Calculated properties

According to r2SCAN meta-GGA, a Ba substitutional on K in AcCl$_{4}$K in P4/mmm (1 in 4) has a substitution energy E$_{sub}$ of 0.5 eV.
At the DFT (PBEsol) level, Li substituting for Zn (6-fold site) in TaZn2 in P63/mmc (1 in 24) shows a substitution energy E$_{sub}$ of 0.8 eV.
According to DFT-LDA, WMoS2Se2 in P3m1 has a theoretical max. energy gap near E$_{F}$ of 0.788 eV and a theoretical highest occupied to lowest unoccupied eigenvalue gap of 0.788 eV. Experiment gives WMoS2Se2 (alloy, P63/mmc) an optical gap of 1.74 eV (nanostructure, UV-Vis absorbance).
According to DFT (PBEsol), LiNbOsSn in F-43m (remark: without LO-TO splitting) has a highest optical phonon frequency at Γ of 410 1/cm.